DFT results

GW (G₀W₀@PBE) predicts that ordered GaSe0.5S0.5 [P-6m2] has a computed band gap of 1.96 eV. RPBE gives tetragonal perovskite SrRuO3 [I4/mcm] a computed band gap of 0.00 eV. In experiments on SrRuO3 (Pnma), the band gap is 0 eV (a metal, no gap). WC gives LaPtSb [P-6m2] a computed band gap of 0.00 eV. PBEsol gives ordered MoS0.5Te1.5 [P-3m1] a computed band gap of 0.00 eV. r2SCAN+D3(BJ) predicts that Fe2P-type BaI2 has a computed band gap of 3.43 eV. PBE0@PBE gives InAl2Sb2As [P3m1] (at 6 gigapascals) a computed band gap of 1.84 eV. LDA (VWN) predicts that In2PAs [P3m1] has a computed band gap of 0.00 eV. HSE06@PBE gives ordered MgS0.25Te0.75 [P-4m2] ((001) in-plane biaxial strain of -0.75%) a computed band gap of 2.82 eV. rSCAN gives ordered Ba1.5Sr0.5HfO4 [Amm2] a computed band gap of 4.06 eV. r2SCAN predicts that GeSSe [P3m1] (-1.6% biaxial strain in the (0001) plane) (remark: doubtful: so small a gap may close between the k-points) has a computed band gap of 0.04 eV. GW (G₀W₀@PBE) predicts that orthorhombic perovskite RbNbO3 (-4.5% biaxial (001) strain at constant perpendicular cell length) has a computed band gap of 3.33 eV. GLLB-SC gives YIn3N4 [C2/m] a computed band gap of 0.94 eV.